Relaxed structures from a DFT study of ZnO (P63mc) with Si on 1.39% of the Zn sites (5.9×10²⁰ cm⁻³); periodic array of neutral dopants, at the undoped r2SCAN lattice

They can include metastable forms, forms that only their symmetry keeps from distorting, and reference structures, such as a clean host or a free molecule. Many lattices were held, and may come from another functional.

A doped cell at another concentration (16 O, 1 Si and 15 Zn atoms, net moment 0.5 μB), relaxed in r2SCAN on the undoped crystal's lattice:
32
Lattice="6.471 0 0 3.2355 5.604 0 0 0 10.4233" pbc="T T T"
Si 8.09 4.67 0.044
O 8.092 4.67 1.705
O 3.231 1.864 1.959
O 6.48 1.864 1.959
O 4.856 4.677 1.96
Zn 1.621 0.934 2.637
Zn 4.855 0.982 2.618
Zn 3.278 3.713 2.616
Zn 6.431 3.71 2.619
O 1.62 0.934 4.606
O 4.856 0.926 4.565
O 3.23 3.74 4.564
O 6.481 3.741 4.566
Zn 3.238 1.868 5.228
Zn 6.473 1.868 5.229
Zn 4.855 4.67 5.228
Zn 8.091 4.67 5.227
O 3.239 1.87 7.227
O 6.469 1.869 7.227
O 4.854 4.667 7.227
O 8.089 4.67 7.205
Zn 1.619 0.934 7.832
Zn 4.854 0.935 7.81
Zn 3.238 3.736 7.811
Zn 6.47 3.735 7.811
O 1.618 0.934 9.824
O 4.854 0.616 9.904
O 2.962 3.895 9.904
O 6.746 3.896 9.905
Zn 3.255 1.879 10.416
Zn 6.452 1.88 10.416
Zn 4.855 4.649 10.417
